Computed values

Formula & Symmetry & Case & Theory & Remark & Result & measured \\
\hline
ThCr2Si2-type LaIr2Si2 & - & (100) face, 4.1 Å thick & GGA-PBE & - & D(E) averaged from about 0.2 eV below to about 0.2 eV above EF 0.708 states/eV per atom & - \\
vanadium chloride (VCl3) & R-3 & - & PBE+D3(BJ) & - & magnetic moment 0.5 μB/atom & - \\
Al2GeSiO7 & Cm & (010) surface, 3.9 Å film & PBE0@PBE & doubtful: the cell's symmetry or starting geometry may have kept it from a lower structure & calculated Eg (direct) 3.766 eV & - \\
lead germanide (PbGe) & F-43m & point defect P_Ge, site fraction 1/16 & GGA-PBE & - & D(E) averaged from about 0.4 eV below to about 0.4 eV above EF 0.187 states/eV per atom & - \\
indium gallium aluminum nitride (In2GaAl2N5) & Imm2 & - & PET-OMat-S (machine-learned potential) & - & Hill shear modulus 85.97 GPa; Young's modulus (Voigt–Reuss–Hill average) 216.8 GPa; Poisson's ratio from the Hill-averaged bulk and shear moduli 0.261; Vickers hardness predicted by an empirical model 12.98 GPa; speed of sound (longitudinal, polycrystalline) 6.966 km/s; aggregate shear-wave velocity VS 3.962 km/s & - \\
GeSiSO3 & P1 & - & r2SCAN meta-GGA & - & effective mass of electrons 0.52 mₑ & - \\
indium gallium nitride (InGaN2) & I-42d & (110) face, 5.1 Å thick & GGA-PBE & - & calculated Eg (direct) 0.684 eV & In0.5Ga0.5N (alloy, wurtzite, P63mc): band gap 1.75 eV (film, 295 K, optical absorption) \\
TiMo intermetallic & Cmmm & (100) face, 11.1 Å thick & PBE+D2 & doubtful: it includes the strain energy of another functional's geometry & surface formation energy 3.0 J/m^2 & - \\